With rev-vdW-DF2, we obtain for a sheet of hexagonal MoTe2 (thickness of 2 layers) (remark: doubtful) a directionally averaged hole effective mass (harmonic mean) of 8.117 m_e. With PBE, we obtain for the monoclinic Ga2Ge2O7 (001) surface in C2/c (4.6 Å thick film) an avg. NN distance rNN of 1.773 Å, a vertical distance between the film's topmost and bottommost nuclei of 3.466 Å and a shortest interatomic distance of 1.760 Å. With WC, we obtain for a sheet of rhombohedral WSSe in R3m (thickness of 2 layers) a directionally averaged hole effective mass (harmonic mean) of 0.909 m_e. Calculations on the FeB-type HfSi (100) surface (6.8 Å thick film) with PBEsol yield a γ_surf of 2.7 J m-2. With r2SCAN+SOC, we obtain for a neutral Sb vacancy (next to 1 Ga and 3 In) in In2GaSb3 in P3m1 (24-atom cell) a D(E) averaged from about 0.4 eV below to about 0.4 eV above EF of 0.121 states/eV per atom. Calculations on the tetragonal WO3 (100) surface in P4/ncc (13.2 Å thick film) with PBE (remark: doubtful: it includes the strain energy of another functional's geometry) yield a γ_surf of 0.9 J m-2. With r2SCAN, we obtain for a Mn-on-Cd substitution (next to 3 S and 1 Te) in trigonal Cd2STe in P3m1 (at a (0001) biaxial strain of +3% (ordered structure's axes), site fraction 1/18) a total magnetic moment per cell of 5 μ_B and a maximum local spin moment of 4.316 μ_B. With PBE, we obtain for cubic BaSr3F8 in Pm-3m a directionally averaged hole effective mass (harmonic mean) of 2.785 m_e. Calculations on a sheet of WSTe in Pm (1 layer) with vdW-DF-cx yield a vacuum work function of 4.5 eV. With HSE06@PBE, we obtain for a sheet of tetragonal LiOH in P4/nmm (thickness of 2 layers) a calculated direct band gap of 5.562 eV. Calculations on a sheet of CdCl2-type CoCl2 in R-3m (3 layers) with WC yield a net magnetization of 1.0 Bohr magnetons per atom. With PBEsol, we obtain for Li2F in P-3m1 a D(E) averaged from about 0.4 eV below to about 0.4 eV above EF of 0.135 states/eV per atom. With LDA, we obtain for monoclinic Zr6CN5 in C2/m a D(E) averaged from about 0.4 eV below to about 0.4 eV above EF of 0.296 states/eV per atom. Calculations on Al4AsPSb2 in Cm with MACE-MPA-0 (machine-learned potential) yield a bulk modulus of 65 GPa. With PBE, we obtain for an As-on-P substitution (9-fold site) in hexagonal MgRh6P4 in P-6m2 (1 out of 12) a D(E) averaged from about 0.4 eV below to about 0.4 eV above EF of 0.446 states/eV per atom. With HSE06, we obtain for hexagonal LiI ((0001) biaxial strain, ε∥ = -1.2%) a calculated max. energy gap near EF of 5.404 eV and a calculated electronic gap between occupied and empty levels of 5.404 eV. Measurements on LiI (P63mc) find an optical gap of 6.12 eV (film, exciton spectrum). With PBEsol, we obtain for the rhombohedral CsICl2 (10-10) surface in R-3m (5.4 Å thick film) a γ_surf of 0.1 J m-2. Calculations on SnHfSi2O8 in Imm2 with r2SCAN (remark: doubtful: the cell and its end members may not have kept one structure) yield a mixing enthalpy with respect to Immm SnSi3O8 and Immm SnHf3O8 of 73.83 meV atom⁻¹. With HSE06@PBE, we obtain for spinel CdIn2O4 in Fd-3m a calculated VBM–CBM gap of 2.5 eV. Calculations on the (010) surface of MgSnO2 in P21/m (5.3 Å film) with r2SCAN yield an E_vac − E_CBM of 2.9 eV. Calculations on a neutral native K interstitial in rhombohedral KLiTa2O6 in R3 (30-atom simulation cell, with respect to the elemental phases) with PBE (remark: doubtful: it includes the strain energy of another functional's geometry) yield a defect formation energy of 0.4 eV. With PBE+D3(BJ), we obtain for a P-on-Te substitution (site 1 of 6) in triclinic Bi3SbTe6 in P1 (1 out of 18) a cell parameter a of 4.343 Å, a unit-cell edge length b of 7.443 Å, a cell length c of 10.31 Å, an average distance from the impurity site to the 3 nearest atoms of 2.745 Å and a relative change in volume per atom of -2.603 %. With HSE06, we obtain for the h-BN-type MgO (0001) surface (8.5 Å thick film) a calculated VBM–CBM gap of 4.8 eV. Experimentally, bulk MgO (rock-salt, Fm-3m) has a band gap of 7.8 eV (approximate). With LDA, we obtain for a Ge-on-Al substitution in AlN (doped at 1 in 36, biaxially strained by +2.4% in the (0001) plane) (remark: doubtful: the moment doesn't fit the electron count, so bands are partly filled on this k-mesh) a calculated max. energy gap near EF of 3.128 eV and a calculated electronic gap between occupied and empty levels of 0.000 eV. Experiment gives undoped AlN (P63mc) a band gap of 6.23 eV (300 K).